First-principles data

According to HSE06@PBE, the (010) surface plane of SnGeO₄ (Cmmm) (13.1 Å slab) has a theoretical band gap of 2.52 eV.
In the lab, bulk HfO2 (monoclinic, P21/c) shows a band gap of 5.7 eV. At the HSE06@PBE level, the (001) surface of monoclinic HfO2 (P21/c) (7.9 Å film) shows a theoretical band gap of 6.09 eV.
At the vdW-DF-cx level, Sc2Al3InN6 (Cm) shows a theoretical band gap of 1.59 eV.
At the PBE+D3(BJ) level, a two-dimensional structure of MgCdCl₄ (P2/c) (1-layer slab) shows a theoretical band gap of 4.35 eV.
At the DFT (PBEsol) level, the (010) surface plane of Ta₂WCN₂ (Amm2) (8.8 Å slab) shows a theoretical band gap of 0.00 eV.
At the LAK level, thortveitite-type Cd2As2O7 (C2/m) shows a theoretical band gap of 2.40 eV.
At the optB88-vdW level, the (100) surface of Ga3As2Sb (Imm2) (4.1 Å film) shows a theoretical band gap of 1.26 eV.
As measured, bulk Ta2O5 (phase not stated) has a band gap of 4.2 eV (300 K). At the HSE06@PBE level, the (010) surface of Ta2O5 (Cmmm) (6.6 Å film) shows a theoretical band gap of 3.73 eV.
As measured, bulk AlP (phase not stated) has a band gap of 2.45 eV (approximate). At the PBE0@PBE level, the (11-20) surface of wurtzite AlP (P63mc) (15.5 Å film) shows a theoretical band gap of 3.29 eV.
According to HSE03, Al₂Ga₂As₃Sb (Pmm2) has a theoretical band gap of 1.03 eV.
When Mo0.5W0.5Se2 (monolayer, P63/mmc) is measured, the optical gap is 1.57 eV (monolayer, 300 K, photoluminescence). According to HSE06@PBE, a two-dimensional structure of WMoSe₄ (Pmma) (thickness of 2 layers) has a theoretical band gap of 1.64 eV.
In experiments on LiCl (Fm-3m), the band gap is 9.4 eV. According to GW (G₀W₀@PBE), rock-salt LiCl (Fm-3m) has a theoretical band gap of 9.03 eV.
According to DFT (PBE), the (010) surface plane of B₂NAs (Cm) (4.2 Å slab) has a theoretical band gap of 0.46 eV.
According to PBE0@PBE, KH (Fm-3m) has a theoretical band gap of 5.26 eV.
At the AM05 level, CdHg₂S₃ (Cmc2₁) (remark: doubtful: the gap is so narrow that the bands may be crossed or inverted) shows a theoretical band gap of 0.08 eV.
According to SCAN, PbSnO₂ (P4/nmm) has a theoretical band gap of 0.65 eV.
At the HSE06@PBE level, a two-dimensional structure of GeSi₃H shows a theoretical band gap of 1.15 eV.
According to GLLB-SC, the (010) surface plane of Ga₂AlPAs₂ (Imm2) (18.0 Å slab) has a theoretical band gap of 1.84 eV.
According to DFT (PBE), Cu₄Mn₂SnPtS₈ (Amm2) has a theoretical band gap of 0.00 eV.
According to HSE06 hybrid DFT, a two-dimensional structure of ZrSnS₄ (P2/m) (1-layer slab) has a theoretical band gap of 1.09 eV.
At the rev-vdW-DF2 level, a slab cut parallel to the (110) plane of gallium arsenide (~10 Å thick) shows a theoretical band gap of 0.76 eV.
In the lab, bulk ZnS (2H, P63mc) shows a band gap of 3.91 eV (2 K, gap at Gamma). At the HSE06@PBE level, the (101̄0) surface plane of hexagonal zinc sulphide (9.8 Å slab) shows a theoretical band gap of 3.51 eV.
At the RPBE level, Rb₂Mg₂Br₃I₃ (P6̄m2) shows a theoretical band gap of 3.39 eV.
At the LDA+SOC level, a slab cut parallel to the (0001) plane of antimony (~7 Å thick) shows a theoretical band gap of 0.00 eV.